Calculated properties

Q: What does r2SCAN+rVV10 give for C$_{9}$H$_{7}$NO$_{4}$Zn (space group C2/c)?
A: The bulk/shear modulus ratio is 2.03, the longitudinal speed of sound is 5.32 km s⁻¹, the S-wave velocity V$_{S}$ is 2.90 km s⁻¹, the Debye velocity is 3.23 km s⁻¹, the Θ$_{D}$ is 464 K and the κ$_{min}$ is 1.4 W/(m K).

Q: What does r2SCAN give for Ca$_{2}$NiAl$_{4}$Si$_{2}$ (space group I4/mmm)?
A: The unscreened Drude plasma frequency ħω_p is 2.26 eV, the minimum unscreened plasma energy over polarizations is 1.45 eV, the first (lowest) plasmon energy is 15.07 eV, the solar absorptivity of the opaque material is 53 %, the visible light transmittance of a 10 nm film is 19 % and the width of the hyperbolic region is 0.00 eV.

Q: What does r2SCAN give for Cu$_{2}$HfTeSeS (space group C2/m)?
A: The Hf-site V$_{zz}$ is 11.6 ×10²¹ V/m², the hafnium electric field gradient (EFG) asymmetry parameter is 0.44, the modulus of the hafnium nuclear quadrupole coupling e²Qq/h is 948 MHz, the highest ν$_{NQR}$(Hf) is 199 MHz, the Te-site V$_{zz}$ is -10.9 ×10²¹ V/m² and the tellurium electric field gradient (EFG) asymmetry parameter is 0.48.

Task: estimate the r2SCAN result for PdPt$_{2}$Cu$_{3}$ (space group P4/mmm).
Answer: atomic volume 13.4 A^3/atom

Task: estimate the r2SCAN result for PdGa$_{6}$Ge$_{2}$ (space group P$\bar{6}$2m).
Answer: unscreened Drude plasma frequency ħω_p 6.10 eV, minimum unscreened plasma energy over polarizations 5.67 eV, first (lowest) plasmon energy 14.85 eV, plasmonic figure of merit −ε′/ε″ at 633 nm 0.77, solar absorptivity of the opaque material 21 % and visible light transmittance of a 10 nm film 9 %

Q: What does r2SCAN give for SrRhAgAs (space group P4/nmm)?
A: The width of the hyperbolic region is 0.00 eV and the average interband ε₂ between 800 and 2500 nm is 31.

Task: estimate the r2SCAN+rVV10 result for In(NH$_{3}$)$_{3}$Cl$_{3}$ (space group P$\bar{1}$).
Answer: atomic volume 11.6 A^3/atom
Measurements on In(NH3)3Cl3 (P-1) find a volume of 12.14 Å³/atom (293 K, diffraction).

Task: estimate the r2SCAN result for Ni$_{2}$AuZn (space group P4/mmm).
Answer: bulk modulus B 178 GPa

Q: What does r2SCAN give for MgCo$_{6}$As$_{3}$P (space group P$\bar{6}$m2)?
A: The total magnetic moment per atom is 0.00 μB/atom.

Q: What does r2SCAN+rVV10 give for CdSnSbP (space group I212121)?
A: The centre of gravity of the occupied Sb 5s states with respect to the top of the valence band is -9.18 eV, the antimony 5p occupation number per atom is 3.8, the centre of gravity of the occupied Sb 5p states with respect to the top of the valence band is -2.36 eV, the phosphorus 3p occupation number per atom is 4.1 and the centre of gravity of the occupied P 3p states with respect to the top of the valence band is -2.94 eV.

Q: What does r2SCAN give for LiCu$_{2}$F$_{5}$ (space group Cmcm)?
A: The E$_{f}$ is -2.12 eV per atom.

Task: estimate the r2SCAN result for Sc4AuGa3 (space group P4/mmm).
Answer: optical absorption per unit volume of a small spherical particle in water between 400 and 700 nm 16 μm²/μm³ and optical absorption per unit volume of a small spherical particle in water between 700 and 1350 nm 4.3 μm²/μm³